r2SCAN predicts that PbVTeO6 in P-31c has a volume of 14 Å³ per atom. r²SCAN+rVV10 gives cubic PbF2 a volume of 17 Å³ per atom. In the lab, it shows a volume of 18.02 Å³/atom (diffraction). r2SCAN gives CaSi in Pnma (no spin) a volume of 24 Å³ per atom. When CaSi (Cmcm) is measured, the volume is 24.22 Å³/atom (diffraction). r2SCAN predicts that Nb4ZnGaC2 in P-6m2 has a volume of 15 Å³ per atom. r2SCAN gives InGa7O12 in P-1 a volume of 11 Å³ per atom. r2SCAN gives Cr3Al in P4/mmm a volume of 13 Å³ per atom. HSE06 predicts that NaBi5O8 in P-1 has a volume of 19 Å³ per atom. r2SCAN predicts that Y6Ni2Pt in P-62m has a volume of 24 Å³ per atom. r²SCAN+rVV10 predicts that NbMo2Ga2 in P4/mbm has a volume of 16 Å³ per atom. r2SCAN gives CuGePS in Pmn2_1 a volume of 19 Å³ per atom. r2SCAN gives RuP in Pnma a volume of 13 Å³ per atom. r2SCAN predicts that Hf3AlGe5 in Amm2 has a volume of 18 Å³ per atom. r2SCAN gives Ba4Al5 in P6_3/mmc a volume of 32 Å³ per atom. HSE06 gives HfZr3O8 in I-42m a volume of 11 Å³ per atom. r²SCAN+rVV10 gives AgCd2AlS4 in I-42m a volume of 23 Å³ per atom. r²SCAN+U predicts that CaCo15(CO3)16 in R-3 has a volume of 10 Å³ per atom.